| compound | space group | system | measured | method | remark | result |
|---|---|---|---|---|---|---|
| Cd2Zn4S3Te3 | Cm | - | - | Stillinger-Weber (force field) | - | Hill shear modulus 30.27 GPa; Young's modulus E in the Hill approximation 79.47 GPa; Poisson's ratio (Hill) 0.313; speed of sound (longitudinal, polycrystalline) 4.607 km/s; aggregate shear-wave velocity VS 2.405 km/s; Debye temperature ΘD from the average sound velocity 272.1 K |
| Cd2AsCl | P3m1 | - | - | PET-OMat-S (machine-learned potential) | - | Hill shear modulus 8.05 GPa; Young's modulus E in the Hill approximation 21.70 GPa; elastic stiffness constant C11 55.46 GPa; elastic stiffness constant C12 35.26 GPa; elastic stiffness constant C13 11.17 GPa; elastic stiffness constant C33 23.13 GPa |
| AgVO3 | Fd-3m | on the lattice of AgSbO3 | - | PET-MAD-S 1.6+D3(BJ) (machine-learned potential) | - | Hill shear modulus 19.37 GPa; Young's modulus E in the Hill approximation 54.36 GPa; elastic stiffness constant C11 114.4 GPa; elastic stiffness constant C12 83.68 GPa; elastic stiffness constant C44 22.60 GPa; Poisson's ratio (Hill) 0.404 |
| AgMg | R-3m | - | - | MACE-MPA-0 (machine-learned potential) | - | Hill shear modulus 21.98 GPa; Young's modulus E in the Hill approximation 58.34 GPa; elastic stiffness constant C11 93.11 GPa; elastic stiffness constant C12 39.42 GPa; elastic stiffness constant C13 33.42 GPa; elastic stiffness constant C33 108.7 GPa |
| FeCoF2Cl2 | Cmmm | - | - | MACE-MPA-0 (machine-learned potential) | - | Hill shear modulus 29.55 GPa; Young's modulus E in the Hill approximation 77.05 GPa |
| CsRb3I2Br2 | I4/mmm | - | - | PBE | - | Hill shear modulus 5.10 GPa; Young's modulus E in the Hill approximation 13.06 GPa; elastic stiffness constant C11 22.39 GPa; elastic stiffness constant C12 3.30 GPa; elastic stiffness constant C13 3.52 GPa |
| InScAlN3 | P3m1 | - | - | PET-MAD-S 1.6 (machine-learned potential) | - | Hill shear modulus 62.68 GPa; Young's modulus E in the Hill approximation 165.9 GPa; elastic stiffness constant C11 245.5 GPa; elastic stiffness constant C12 109.7 GPa; elastic stiffness constant C13 113.3 GPa; elastic stiffness constant C33 244.9 GPa |
| MgAl3B8 | C2/m | - | - | PET-OMat-S (machine-learned potential) | - | Hill shear modulus 118.5 GPa; Young's modulus E in the Hill approximation 292.2 GPa; highest Γ-point phonon frequency of the simulation cell 921.6 1/cm; E − E(Pmmm ordering) 3.029 meV per atom |
| Mn2OS | P2_1/m | - | - | SevenNet-l3i5 (machine-learned potential) | doubtful: it relaxed to a cell whose proportions differ from the given one's by over 8% | Hill shear modulus 27.21 GPa; Young's modulus E in the Hill approximation 70.61 GPa |
| Bi3SbSe6 | R3m | - | - | SevenNet-0+D3(BJ) (machine-learned potential) | - | Hill shear modulus 15.18 GPa; Young's modulus E in the Hill approximation 41.10 GPa; elastic stiffness constant C11 70.36 GPa; elastic stiffness constant C12 34.76 GPa; elastic stiffness constant C13 36.31 GPa; elastic stiffness constant C33 65.20 GPa |
| Pd2NCl | P-4m2 | on the lattice of Pt2NCl | - | LDA | - | Hill shear modulus 21.78 GPa; Young's modulus E in the Hill approximation 61.83 GPa; elastic stiffness constant C11 202.2 GPa; elastic stiffness constant C12 54.93 GPa; elastic stiffness constant C13 100.1 GPa; elastic stiffness constant C33 270.6 GPa |
| Pt7Au | Fm-3m | - | - | EAM (force field) | - | Hill shear modulus 52.42 GPa; Young's modulus E in the Hill approximation 147.6 GPa; elastic stiffness constant C11 316.9 GPa; elastic stiffness constant C12 242.0 GPa; elastic stiffness constant C44 65.69 GPa; Poisson's ratio (Hill) 0.408 |
| KCeCo2O6 | P4/mmm | - | - | MACE-MPA-0 (machine-learned potential) | - | Hill shear modulus 62.00 GPa; Young's modulus E in the Hill approximation 162.3 GPa; elastic stiffness constant C11 177.2 GPa; elastic stiffness constant C12 85.31 GPa; elastic stiffness constant C13 129.0 GPa; elastic stiffness constant C33 330.4 GPa |
| wurtzite InN | P63mc | - | C12 104 GPa (wurtzite, 300 K); InN (P63mc): C11 225 GPa (film, grazing-incidence inelastic x-ray scattering), C13 108 GPa (film, grazing-incidence inelastic x-ray scattering), C33 265 GPa (film, grazing-incidence inelastic x-ray scattering) | PET-OMAD-S (machine-learned potential) | - | Hill shear modulus 48.49 GPa; Young's modulus E in the Hill approximation 129.3 GPa; elastic stiffness constant C11 198.3 GPa; elastic stiffness constant C12 102.5 GPa; elastic stiffness constant C13 86.65 GPa; elastic stiffness constant C33 214.1 GPa |
| monoclinic HfO2 | P2_1/c | - | shear modulus 109.2 GPa (powder, sonic resonance at room temperature), Young's modulus 240 GPa (monoclinic, 298 K) | PBEsol | - | Hill shear modulus 104.8 GPa; Young's modulus E in the Hill approximation 268.1 GPa |
| Cu4BN2Cl | P4/mmm | - | - | MACE-MPA-0 (machine-learned potential) | - | Hill shear modulus 17.49 GPa; Young's modulus E in the Hill approximation 48.60 GPa; elastic stiffness constant C11 133.0 GPa; elastic stiffness constant C12 65.14 GPa; elastic stiffness constant C13 44.22 GPa; elastic stiffness constant C33 100.4 GPa |
| MgMnZnN3 | Cc | - | - | PET-OMat-S (machine-learned potential) | - | Hill shear modulus 53.42 GPa; Young's modulus E in the Hill approximation 141.7 GPa; Poisson's ratio (Hill) 0.326; speed of sound (longitudinal, polycrystalline) 6.867 km/s; aggregate shear-wave velocity VS 3.487 km/s; Debye temperature ΘD from the average sound velocity 511.7 K |
| CrNbVN3 | P-62c | - | - | PET-OMat-S (machine-learned potential) | - | Hill shear modulus 127.2 GPa; Young's modulus E in the Hill approximation 331.7 GPa; highest Γ-point phonon frequency of the simulation cell 720.0 1/cm; E − E(P-6 ordering) 1.350 meV per atom; Poisson's ratio (Hill) 0.304; speed of sound (longitudinal, polycrystalline) 8.342 km/s |
| Ge2OF5 | C2/m | - | - | SevenNet-l3i5 (machine-learned potential) | - | Hill shear modulus 31.21 GPa; Young's modulus E in the Hill approximation 81.88 GPa; Poisson's ratio (Hill) 0.312; speed of sound (longitudinal, polycrystalline) 5.068 km/s; aggregate shear-wave velocity VS 2.650 km/s; Debye temperature ΘD from the average sound velocity 385.8 K |
| ZrPdS4 | P2/m | - | - | rVV10 | - | Hill shear modulus 20.14 GPa; Young's modulus E in the Hill approximation 51.76 GPa; Poisson's ratio (Hill) 0.285 |
| stishovite (SiO2) | P4_2/mnm | - | shear modulus 220 GPa (stishovite, 298 K, Voigt-Reuss-Hill average), Young's modulus 536.2 GPa (single crystal, Hill average of measured single-crystal constants), C11 455 GPa (single crystal, Brillouin scattering), C12 211 GPa (stishovite (rutile structure), 298 K), C13 203 GPa (stishovite (rutile structure), 298 K) | PBE | - | Hill shear modulus 201.6 GPa; Young's modulus E in the Hill approximation 484.3 GPa; elastic stiffness constant C11 391.5 GPa; elastic stiffness constant C12 164.4 GPa; elastic stiffness constant C13 176.4 GPa |
| Pt2Ni6GeSi7 | Pm | - | - | SevenNet-0 (machine-learned potential) | - | Hill shear modulus 37.08 GPa; Young's modulus E in the Hill approximation 102.9 GPa; Poisson's ratio (Hill) 0.387; speed of sound (longitudinal, polycrystalline) 5.024 km/s; aggregate shear-wave velocity VS 2.157 km/s; Debye temperature ΘD from the average sound velocity 307.3 K |
| InGaAs2 | Cm | - | - | LDA | doubtful | Hill shear modulus 33.97 GPa; Young's modulus E in the Hill approximation 86.85 GPa; Poisson's ratio (Hill) 0.278; Vickers hardness predicted by an empirical model 5.129 GPa; speed of sound (longitudinal, polycrystalline) 4.447 km/s; aggregate shear-wave velocity VS 2.464 km/s |
| FePtPdNi | Pmmm | - | - | EAM (force field) | - | Hill shear modulus 52.17 GPa; Young's modulus E in the Hill approximation 143.6 GPa; Poisson's ratio (Hill) 0.377; speed of sound (longitudinal, polycrystalline) 4.431 km/s; aggregate shear-wave velocity VS 1.972 km/s; Debye temperature ΘD from the average sound velocity 282.7 K |